Within HSE03, fergusonite yttrium orthotantalate (C2/c) is found to have a calculated smallest valence-to-conduction band gap at the same k-point of 5.555 eV. In the lab, it shows a band gap of 5.0 eV (transmittance).